First-principles data

cubic Ni$_{12}$Pd$_8$Si$_6$W$_3$ [Fm-3m, #225]; PBE; theoretical gap between filled and empty bands at the mesh's k-points, which can be wider than the band gap (0 if under 0.1 eV) 0.00 eV
MoRu11 [R32], +1% uniaxial strain along [1-100], other dimensions held; PET-OMAD-S (machine-learned potential); energy relative to the unstrained cell 2.275 meV/atom; uniaxial stress, positive in tension 5.347 GPa
Ti2Se [P-3m1]; PBEsol; mean Fermi velocity 1.850 10⁵ m/s
Na2In2GeS6 [Cc]; PET-OMAD-S (machine-learned potential); volume 25.3 Å³ per atom [measured: volume = 25.07 Å³/atom (293 K, diffraction)]